LDA gives FeOCl-type zirconium nitride bromide a formation energy from the elements of -2.19 eV per atom.
r2SCAN predicts that SnBiSbTe4 (R3m) (remark: doubtful: it includes the strain energy of another functional's geometry) has a formation energy from the elements of -0.22 eV per atom.
PBEsol predicts that a (11-20)-oriented TiCu surface (P-6m2) (8.1 Å film) has a vacuum work function of 3.26 eV.
r2SCAN gives ordered Ge0.5Si0.5O2 (P2_1/c) a theoretical width of the largest electronic gap close to E_F of 3.772 eV and a theoretical E_gap (HOMO-LUMO) of 3.772 eV.
PBE+D3 gives a (010)-oriented Al6As5P surface (Cm) (18.1 Å film) an E_vac − E_CBM of 4.37 eV.
LDA predicts that tetragonal strontium titanate has a V/N of 11.5 A^3/atom. Measurements on it find a volume of 11.84 Å³/atom (diffraction).
PBE+D3(BJ) predicts that an isolated sheet of ordered W0.5Mo0.5Se2 (C2/m) (2 layers) has an E_vac − E_CBM of 3.84 eV.
PBEsol gives the (100) surface of Si5C3Ge2 (C2) (7.6 Å film) (remark: doubtful: the cells may differ in a second way, such as a distortion that only some of them made, so their differences needn't come from the stated change) a γ_surf of 1.66 J m-2.
PBE gives the (0001) surface of beta-Ge3N4 (P63/m) (4.7 Å film) an E_vac − E_CBM of 5.70 eV.
HSE06@PBE gives the (110) facet of CdTe (cadmium telluride) (11.3 Å film) a theoretical smallest valence-to-conduction band gap at the same k-point of 2.095 eV. Experimentally, bulk CdTe (zincblende, F-43m) has a band gap of 1.43 eV (298 K).
LDA predicts that a neutral missing lead atom (next to 3 Br and 3 I) in Pb2SnBr2I4 (P3m1) (36-atom cell, from the pure elements) (remark: doubtful) has a defect formation energy of 3.67 eV.
PBE predicts that ordered W0.5Mo0.5 (Cmmm) has a DOS within ~0.2 eV of E_F of 0.545 states/eV per atom.
PBE predicts that a neutral Al-on-In antisite (next to 4 As) in In3Al2P2As3 (Cm) (30-atom cell) has a theoretical width of the largest electronic gap close to E_F of 0.401 eV and a theoretical E_gap (HOMO-LUMO) of 0.401 eV.
PBEsol gives Br substituting for S (3-fold site) in Mo4AlS8 (I-4m2) (1 in 16) a DOS within ~0.4 eV of E_F of 0.475 states/eV per atom.
PBE+D3(BJ) predicts that the (11-20) surface of Cd2STe (P3m1) (4.3 Å film) has a VBM depth below vacuum of 5.70 eV.
PBEsol predicts that sulfur-site phosphorus (next to 1 Cu and 3 Zn) in CuZnS2 (P3m1) (under +2% of biaxial strain in the (0001) plane, 25% P) has a DOS within ~0.4 eV of E_F of 0.664 states/eV per atom.
r2SCAN predicts that neutral arsenic on the phosphorus site in ordered AlP0.25As0.5Sb0.25 (P-42m) (64-atom cell, from the pure elements) has a defect formation energy of 0.12 eV.
PBEsol predicts that copper-site gold (next to 2 Al, 4 Co and 8 Cu) in CoCu2Al (P4mm) (1 in 16) has an energy of substitution of 0.08 eV.
PBE predicts that zinc-site iron (site 3 of 4) in ordered Mg0.5Zn0.5S0.5Se0.5 (P3m1) (25% Fe) has a M_tot per cell of 3.938 μ_B and a largest single-site spin moment (m_max) of 3.337 μ_B.
PBEsol gives a (111)-oriented L12 MnNi3 surface (Pm-3m) (8.1 Å film) an average nearest-neighbor distance of 2.446 Å, a film thickness measured between the outermost atomic centers of 6.191 Å and a separation of the closest pair of atoms of 2.441 Å.
MS2 gives a (010)-oriented SiGe2N4 surface (P2_1/m) (7.6 Å film) (remark: doubtful: it includes the strain energy of another functional's geometry) a γ_surf of 2.36 J m-2.
PBEsol gives TaVO5 (P2/m) a density of 5.990 g/cm^3, an average nearest-neighbor distance of 1.819 Å, an a of 6.518 Å, a unit-cell parameter b of 3.609 Å, a unit-cell edge length c of 7.469 Å and a conventional unit cell angle β of 100.2 °.
PBE0@PBE predicts that the (010) surface of In3Al2GaP3As3 (Cm) (18.4 Å film) has a theoretical smallest valence-to-conduction band gap at the same k-point of 2.611 eV.
PBE gives Ta3CN2 (Amm2) a V/N of 11.8 A^3/atom.
r2SCAN predicts that a (110)-oriented WMoN surface (P2/m) (9.9 Å film) has a DOS within ~0.2 eV of E_F of 0.527 states/eV per atom.
PBEsol gives neutral niobium on the hafnium site (site 2 of 2) in Hf3Nb2CN4 (R-3m) (40-atom cell, from the pure elements) a defect formation energy of 1.32 eV.
r2SCAN gives a (11-20)-oriented ordered SnSi1.5Ge0.5C2 surface (R3m) (5.1 Å film) (remark: doubtful: it includes the strain energy of another functional's geometry) a γ_surf of 1.44 J m-2.
PBEsol gives Gd substituting for Y in Ce2YO3 (P-3m1) (1 in 4) an a of 3.427 Å, a unit-cell edge length c of 8.520 Å, a mean distance between the dopant and its 6 nearest neighbours of 2.389 Å and a ΔV_atom/V_atom of 0.393 %.
revTPSS predicts that calcite-type indium borate has a formation energy from the elements of -2.03 eV per atom.
r2SCAN predicts that neutral indium on the antimony site in ordered In0.5Al0.25Ga0.25As0.75Sb0.25 (Pm) (32-atom cell, from the pure elements) has a defect formation energy of 1.35 eV.
PBE+D3(BJ) gives an isolated sheet of 3R-niobium disulfide (1 layer) an average nearest-neighbor distance of 2.471 Å, a thickness between the outermost atoms of 3.132 Å and an a of 3.311 Å.
PBE gives a (101)-oriented φ-AgIn2 surface (8.9 Å film) a vacuum work function of 3.97 eV.